Simulation summary

We ran PBEsol on rock-salt neptunium monosulfide and found that its magnetic moment per atom is 1.92 μB per atom.
We ran HSE06 on tetragonal Ni12Fe3Mn (P4/mmm, No. 123) and found that its magnetic moment per atom is 1.48 μB per atom.
We ran r2SCAN on tetragonal Sn4Pd4EuSr (P4mm, No. 99) and found that its magnetic moment per atom is 0.70 μB per atom.
We ran r2SCAN on tetragonal Au2UGe2 (I4/mmm, No. 139) (remark: not the ground state; doubtful: the cells may be in different spin or electronic states, so their differences needn't come from the stated change) and found that its magnetic moment per atom is 0.56 μB per atom.
We ran PBEsol on tetragonal H4Pb2CuO4Br2 (P4mm, No. 99) and found that its magnetic moment per atom is 0.08 μB per atom.
When monoclinic NiCu4Si2S7 (C2, No. 5) (3 GPa) is calculated with r2SCAN, the magnetic moment per atom is 0.14 μB per atom.
When monoclinic VRh3As4 (Pm, No. 6) is calculated with r²SCAN+SOC, the magnetic moment per atom is 0.19 μB per atom.
When Heusler FeCo2Ge (Fm-3m, No. 225) is calculated with MGGAC, the magnetic moment per atom is 1.50 μB per atom. Experiment gives it a saturation moment per atom of 1.42 μB (polycrystal, saturation magnetisation at 5 K).
We ran v2-sregTM on tetragonal Pt6FeCr (P4/mmm, No. 123) ((110) biaxial strain, ε = +0.8%) and found that its magnetic moment per atom is 0.94 μB per atom.
When tetragonal AlCoIrMn (P4/nmm, No. 129) is calculated with PBEsol, the magnetic moment per atom is 1.03 μB per atom.
We ran r²SCAN+rVV10 on rhombohedral ZrMo5VN7 (R3m, No. 160) (remark: doubtful) and found that its magnetic moment per atom is 0.06 μB per atom.
We ran Hartree-Fock on OsHBr2Cl4 (C2/m) (-3% biaxial strain in the (100) plane) and found that its magnetic moment per atom is 0.38 μB per atom.
We ran AM05 on trigonal Ga2Ni3Mn (P-3m1, No. 164) (↑↑ spin arrangement) and found that its magnetic moment per atom is 0.63 μB per atom.
We ran HSE06 on hexagonal CrZr2N (P63/mmc, No. 194) (remark: not the ground state) and found that its magnetic moment per atom is 0.69 μB per atom.
We ran PBEsol on trigonal Al2Fe7 (P-3m1, No. 164) (5 GPa) and found that its magnetic moment per atom is 1.49 μB per atom.
When orthorhombic Pt2FeCr (Pmmn, No. 59) is calculated with PBEsol (remark: doubtful), the magnetic moment per atom is 0.26 μB per atom.